1. VWO4 in P-1, triclinic: r²SCAN+U largest atomic moment 1.53 μB, magnetisation 0.00 T, lead of parallel spins over the best other order -5 meV per magnetic atom
2. La2NiRhO6 in P21/c, monoclinic: HSE06 hybrid DFT volume 12 Å³ per atom
3. Co3Se4 in C2/m: r2SCAN meta-GGA volume 17 Å³ per atom [experimental value: volume = 16.29 Å³/atom (diffraction)]
4. Tl2HgSiTe4 in P4/nbm: r²SCAN+rVV10 volume 32 Å³ per atom
5. CaAlSiH in P3m1, trigonal: r2SCAN meta-GGA electronic permittivity by r2SCAN 12.22
6. Lu2Mn2O5 in Cmcm, orthorhombic: r²SCAN+U energy above competing phases 78 meV/atom
7. PbAu2Se2 in I41/amd, tetragonal: r²SCAN+rVV10 volume 26 Å³ per atom
8. Li2CoF5 in C2/c: r2SCAN meta-GGA largest altermagnetic splitting 0.09 eV, mean altermagnetic splitting 0.022 eV, lead of the best altermagnetic order over the best other -0.5 meV per magnetic atom
9. CuMnO3 in P-1, element: Mn: PBEsol+U+V (U and V by linear response) largest moment of an atom by PBEsol+U+V 2.73 μB
10. TiOSe in R-3m, rhombohedral: r²SCAN+rVV10 volume 15 Å³ per atom
11. HSBr in P21, monoclinic: r²SCAN+D4 computed band gap 2.1 eV
12. KCrS in P4/nmm: r2SCAN meta-GGA density 3.09 g/cm³, energy above competing phases 198 meV/atom, cohesive energy 3.22 eV/atom
13. KAlF4 in P4/mbm, tetragonal: r2SCAN meta-GGA energy of formation -3.6 eV per atom
14. Ta3B4 in Immm, orthorhombic: r2SCAN meta-GGA shear modulus 225 GPa, Young's modulus 542 GPa
15. Cs2AlH2(BH4) in Cmcm, orthorhombic, gap: HSE06, wavelength: 589, thickness: 500: r2SCAN meta-GGA computed Kane energy of the transition across the least direct gap 3.33 eV
16. K2VO3 in Cmcm: r²SCAN+U computed band gap 2.0 eV
17. MgAl2O4 in R3m, rhombohedral: HSE06 hybrid DFT computed least direct gap 6.53 eV, density 3.61 g/cm³, energy above competing phases 53 meV/atom [experimental value: MgAl2O4 (spinel, Fd-3m): density = 3.6 g/cm³ (296 K)]
18. CrS in R3m: r2SCAN meta-GGA largest atomic moment 3.12 μB, magnetisation 0.00 T, size of the spin polarisation at Fermi level 0.0 %, lead of parallel spins over the best other order -171 meV per magnetic atom [experimental value: CrS (C2/c): ordered moment = 3.4 μB (for Cr, 77 K)]
19. ZnSi2S5 in C222, orthorhombic: r2SCAN meta-GGA energy of formation -0.8 eV per atom
20. Sn2P2S6 in P-1, triclinic: r²SCAN+rVV10 computed excess of a free layer's least direct gap over its band gap 0.16 eV, depth of a free layer's highest filled level below the vacuum's 6.24 eV, step in the vacuum level across a free layer 0.00 eV, computed excess of a free layer's band gap over the crystal's 0.25 eV, net moment of a free layer 0 μB per nm²
21. Y2ZnSb4 in I-4m2, tetragonal: r2SCAN meta-GGA density 6.51 g/cm³, energy above competing phases 81 meV/atom, cohesive energy 3.60 eV/atom, states at Fermi level 0.27 per eV per atom
22. IrTeI in P63mc: HSE06 hybrid DFT computed least direct gap 1.82 eV
23. K2BaCr2O8 in R-3m: r2SCAN meta-GGA density 3.68 g/cm³, energy above competing phases -18 meV/atom, cohesive energy 4.94 eV/atom [experimental value: density = 3.63 g/cm³]
24. LaMoN3 in C2/c: r2SCAN meta-GGA computed band gap 2.4 eV
25. BaCdS2 in Pnma, orthorhombic: r²SCAN+rVV10 volume 26 Å³ per atom [experimental value: volume = 26.38 Å³/atom (diffraction)]
26. MnFe in P4/mmm, tetragonal: r2SCAN meta-GGA energy of formation 0.1 eV per atom
27. K2SnBr6 in P-31m: r²SCAN+rVV10 energy of formation -1.2 eV per atom [experimental value: K2SnBr6 (phase not stated): formation enthalpy = -1218 kJ/mol (298 K)]
28. LaCu4Cl12 in Im-3: r2SCAN meta-GGA volume 22 Å³ per atom
29. wolframite-type MnReO4: r²SCAN+rVV10 (remark: the magnetic order is undecided) net moment 0.7 μB per atom
30. Mg5Ni2O8 in Immm, orthorhombic: HSE06 hybrid DFT band gap by HSE06 2.50 eV
31. SbSBr in Pnma, orthorhombic: HSE06 hybrid DFT computed least direct gap 2.54 eV [experimental value: band gap = 2.22 eV (SbSI type)]
32. V3O5F in Pm, monoclinic: r²SCAN+U+rVV10 density 4.59 g/cm³, energy above competing phases -9 meV/atom